First-principles data

Task: estimate the DFT (PBEsol) result for Al4Sb3Bi (space group Pmm2).
Answer: K_0 51 GPa

Task: estimate the PET-OMat-S (machine-learned potential) result for Zn6PrLaSi4 (space group P6/mmm).
Answer: K_0 77 GPa

Task: estimate the DFT-LDA result for NiCo3Si2 (space group P21/m).
Answer: K_0 261 GPa

Q: What does PET-OMAD-S (machine-learned potential) give for BiCu4Sb3S8 (space group Pm)?
A: The K_0 is 59 GPa.

Q: What does DFT (PBEsol) give for Pd6SiGe2 (space group P-6)?
A: The K_0 is 178 GPa.

Q: What does DFT (PBE) give for Ge7Si5 (space group Cm)?
A: The K_0 is 72 GPa.

Q: What does PET-OMat-S (machine-learned potential) give for Na2KCl3 (space group Immm)?
A: The K_0 is 20 GPa.

Task: estimate the DFT (PBE) result for CdSnS3 (space group R-3).
Answer: K_0 60 GPa

Q: What does DFT (PBE) give for LuCoMnSi2 (space group I-4m2)?
A: The K_0 is 139 GPa.

Q: What does PET-MAD-S 1.6 (machine-learned potential) give for Cd6Ca2SiGe (space group P4mm)?
A: The K_0 is 51 GPa.

Task: estimate the PET-OMAD-S (machine-learned potential) result for Pd3PtAs8 (space group R-3).
Answer: K_0 124 GPa

Q: What does MACE-MPA-0+D3(BJ) (machine-learned potential) give for In5P2As3 (space group R3m)?
A: The K_0 is 63 GPa.

Q: What does PET-OMat-S (machine-learned potential) give for Pt (space group Fm-3m)?
A: The K_0 is 250 GPa.
Experiment gives Pt (Fm-3m) a bulk modulus of 275.3 GPa.

Q: What does PET-OMat-S (machine-learned potential) give for W2TaC3 (space group P-6m2)?
A: The K_0 is 343 GPa.

Task: estimate the rigid-ion Morse (force field) result for BaSrZr2O6 (space group I-42m).
Answer: K_0 158 GPa

Task: estimate the PET-OMAD-S (machine-learned potential) result for rock salt AgBr (space group Fm-3m).
Answer: K_0 51 GPa
Experiment gives it a bulk modulus of 40.5 GPa (300 K).

Q: What does GFN1-xTB (tight binding) give for Sc2InGa3Al6P12 (space group P1)?
A: The K_0 is 70 GPa.

Task: estimate the DFT (PBE) result for SnCaO3 (space group R-3).
Answer: K_0 121 GPa
In experiments on SnCaO3 (GdFeO3-type perovskite, Pnma), the bulk modulus is 163 GPa (isothermal, from high-pressure compression).

Task: estimate the DFT (PBEsol) result for Ta3C2N (space group R32).
Answer: K_0 327 GPa

Task: estimate the DFT (PBEsol) result for CdZn3Mg4Te8 (space group R3m).
Answer: K_0 41 GPa

Task: estimate the PET-OMat-S (machine-learned potential) result for Al3GaSbAs3 (space group Amm2).
Answer: K_0 58 GPa

Q: What does PBEsol+D3(BJ) give for NaAgAu2F8 (space group I422)?
A: The K_0 is 48 GPa.

Task: estimate the DFT (PBEsol) result for MnFe2Co (space group P3m1).
Answer: K_0 314 GPa

Q: What does rVV10 give for Hf2S2SeTe (space group P3m1)?
A: The K_0 is 35 GPa.